First-principles data

compound & space group & case & method & remark & result & observed \\
\hline
CoTe2 & Pnnm & - & PET-OMat-S (machine-learned potential) & - & volume 22.0 Å³/atom & volume 21.60 Å³/atom (diffraction) \\
rhombohedral MoTiC & R3m & - & WC & - & density of states within about 0.2 eV of the Fermi level 0.748 states/eV per atom; mean Fermi velocity 2.587 10⁵ m/s & - \\
tetragonal Ru2GeTi & P4/mmm & - & MACE-MPA-0 (machine-learned potential) & without LO-TO splitting & highest zone-center phonon 284 cm-1 & - \\
AlTi2C MAX phase & P63/mmc & -1% biaxial strain in the (0001) plane & PBEsol & - & strain normal to the (0001) plane 0.459 % & - \\